Calculated properties

## Gd3Pt4 [R-3]
DFT (r2SCAN) results
remark: the magnetic order is undecided
magnetization M: 3.1 μB/atom

## hexagonal Tb$_2$Cu$_2$Te [P$\bar{6}$m2]
DFT (r2SCAN) results
mean atomic volume: 23 A^3/atom

## orthorhombic Tl$_2$Cu$_2$SiS$_4$ [Ccce]
hybrid DFT (HSE06) results
computed E$_g$^dir: 2.10 eV

## tetragonal ThV$_2$Si$_2$ [I4/mmm]
DFT (r2SCAN) results
ΔH$_f$: -0.6 eV per atom

## Ge with 15% Si, doped with 10^19.8 cm⁻³ Ga, grown at 575 °C
HSE (25% exact exchange in Si, 33% in Ge) defect energies with mass action results
common logarithm of the number of holes per cubic centimeter: 19.80
chemical potential excess over saturation: -0.222 eV

## La3Cu4Zn4 [Immm]
DFT (r2SCAN) results
magnetization M: 0.0 μB/atom

## H–Si–NH–Si–Br dimer under +0.5% strain
r²SCAN ΔSCF with a full core hole results
Si 2p chemical shift for the left atom: 0.62 eV
Si(2p) core-electron binding energy shift at the right atom: 1.42 eV

## YSnI [R-3m]
r²SCAN+rVV10 results
mean atomic volume: 33 A^3/atom

## surface with Cl–Si(O)–Si–Br dimers under +0.72% strain
VASP (PBE, initial state) results
Si(2p) core-electron binding energy shift at the right atom: 0.45 eV

## tetragonal Mg$_2$PoTe [I$\bar{4}$2d]
evGW0 results
computed band gap: 3.1 eV

## (2 1 1) cubic LiPaRh$_2$ surface [Fm$\bar{3}$m]
DFT (r2SCAN) results
work function Φ: 3.3 eV

## orthorhombic PrPS [Pnma]
DFT (r2SCAN) results
ΔH$_f$: -1.8 eV per atom

## tetragonal Er$_2$NiTe$_2$ [P$\bar{4}$m2]
DFT (r2SCAN) results
mean atomic volume: 23 A^3/atom

## solid solution of 20 mol% WS$_2$ in MoS$_2$, Ta-doped at a level of 10^17.5 cm⁻³, after growth at 1025 °C with anion share 0.7
VASP (PBEsol) results
common logarithm of the number of holes per cubic centimeter: 17.24
chemical potential excess over saturation: -1.57 eV

## NaLi4H5 [R-3m]
DFT (r2SCAN) results
mean atomic volume: 9 A^3/atom

## hexagonal BaSi$_2$ (barium silicide) [P6/mmm], (11$\bar{2}$0) face
r²SCAN+rVV10 results
work function Φ: 3.0 eV

## rhombohedral CdSnF$_6$ [R$\bar{3}$]
DFT (r2SCAN) results
ρ: 4.78 g cm⁻³
E$_{compound}$ − E$_{competing}$ phases: -72 meV/atom
cohesive energy per atom: 3.85 eV per atom

## monoclinic Mg$_4$AsCl$_5$ [C2/m]
r²SCAN+rVV10 results
ΔH$_f$: -1.8 eV per atom

## β-MnO2 [P42/mnm]
r²SCANh results
mean atomic volume: 9 A^3/atom
experiment: volume 9.25 Å³/atom (diffraction)

## monoclinic Ca$_5$Pt$_2$ [C2/c]
DFT (r2SCAN) results
ΔH$_f$: -0.7 eV per atom

## CaBiO2Cl [R-3m], (0001) surface
DD-RSH-CAM, with the vacuum from r²SCAN+rVV10 results
depth of the valence band maximum below the vacuum level from DD-RSH-CAM: 10.37 eV
depth of the DD-RSH-CAM conduction band minimum below the vacuum level: 6.13 eV

## Sn solute in Cu under +0.8 GPa at T = 200 °C
PBEsol barriers and modes in the five-frequency model results
remark: positive pressure is hydrostatic tension
common logarithm of the diffusion constant of the solute in cm²/sec: -20.60

## monoclinic PbMgZrF$_8$ [C2/c]
DFT (r2SCAN) results
magnetization M: 0.0 μB/atom

## rhombohedral Ti$_2$Ga$_2$C [R$\bar{3}$m]
DFT (r2SCAN) results
magnetization M: 0.0 μB/atom

## tetragonal SrLaCuO$_4$ [I4mm]
DFT (r2SCAN) results
mean atomic volume: 13 A^3/atom

## InP with 8×10¹⁶ cm⁻³ Cd at +0.1% strain
VASP (PBEsol) results
binding energy: 43.1 meV
RMS radius: 2.67 nm
dopant freeze-out temperature: 143 K

## (0001) hexagonal Pd$_2$ZrAl surface [P6$_3$/mmc]
DFT (r2SCAN) results
E$_{surf}$: 1.8 J/m²

## orthorhombic TlTeF$_5$ [Pbcm]
DFT (r2SCAN) results
magnetization M: 0.0 μB/atom

## RhH2 [Fm-3m]
r²SCAN+rVV10 results
ΔH$_f$: 0.0 eV per atom

## monoclinic Ca$_3$Ti$_2$Ta$_2$N$_8$ [C2/m]
hybrid DFT (HSE06) results
computed band gap: 1.7 eV

## 2:1 CN:As mixed monolayer on the carbon face of cubic (3C) SiC(111) strained by +2.5%
Our DFT code (LDA) results
ΔE$_{graft}$: -0.00665 eV per site
ionization potential: 9.94 eV
E$_{ea}$: 8.78 eV

## β-thorium diarsenide
DFT (r2SCAN) results
mean atomic volume: 24 A^3/atom
experiment: volume 23.86 Å³/atom (diffraction)